Calculated properties

crystal, symmetry, system, functional, remark, highest optical phonon frequency at Γ [cm^-1], measured
In5BN6, P3m1, -, PET-MAD-S 1.6 (machine-learned potential), without LO-TO splitting, 1214, -
Mn2PtNi, Pmmm, +0.5% biaxial strain in the (001) plane, DFT-LDA, doubtful; without LO-TO splitting, 295, -
AlB5N3As3, Cm, -, PET-OMAD-S (machine-learned potential), without LO-TO splitting, 905, -
Hf6FeTeS, P-6, -, PET-OMat-S (machine-learned potential), without LO-TO splitting, 237, -
CSi9, I-4, -, GFN1-xTB (tight binding), without LO-TO splitting, 522, -
KH2PO3Se, Cm, -, SevenNet-l3i5+D3(BJ) (machine-learned potential), without LO-TO splitting, 2503, -
half-Heusler ZrNiSn, F-43m, -2% biaxial strain in the (001) plane, DFT (PBEsol), without LO-TO splitting, 243, -
AuAg4, R-3m, -, PET-OMAD-S (machine-learned potential), without LO-TO splitting, 172, -
YSc3GaN5, R3m, -, DFT (PBE), without LO-TO splitting, 622, -
Mn2TeSe, R-3m, -, DFT (PBEsol), without LO-TO splitting, 162, -
1T-SnS2, -, -, DFT-LDA, without LO-TO splitting, 337, "highest zone-centre phonon 339 cm⁻¹ (single crystal, room-temperature far-infrared reflectivity)"
WSSe, -, "sheet, -1.6% biaxial strain in its plane", DFT (PBEsol), without LO-TO splitting, 425, -